Calculated properties

Crystal & Symmetry & Case & Method & Remark & Result & experiment \\
\hline
Rh$_2$ZnSi$_2$ & P4/mbm, #127 & - & HSE06 & - & computed energy band gap 0.00 eV & - \\
Pd$_2$InF$_8$ & C2/m, #12 & -0.5% uniaxial strain along [010] & rMS-RPBEl & - & electronic density of states near the Fermi level (within about 0.4 eV) 0.222 states/eV per atom & - \\
CaMgSe$_2$ & Cmcm, #63 & - & GGA-PBEsol & without LO-TO splitting & highest optical phonon frequency at Γ 308 cm^-1 & - \\
3C-silicon carbide & F$\bar{4}$3m, #216 & +1% biaxial strain in the (111) plane & CAM-B3LYP & - & computed energy band gap 5.42 eV & unstrained SiC (β (cubic, 3C), F-43m): band gap = 2.3 eV \\
TiAu$_2$ & I4/mmm, #139 & +2.4% biaxial strain in the (100) plane & AM05 & - & magnetic moment per atom 0.11 μB per atom & - \\
Be2HgZnS4 & P3m1 & - & PET-OMat-S+D3(BJ) (machine-learned potential) & - & compression modulus 77 GPa & - \\
SiH & R-3m & - & r2SCAN+D3(BJ) & - & mean atomic volume 15.7 Å3/atom & SiH (P-3m1): volume = 17.15 Å³/atom (diffraction) \\
Ga$_2$Al$_2$NP$_3$ & C2, #5 & - & AFQMC & - & E$_{coh}$ 4.202 eV atom⁻¹ & - \\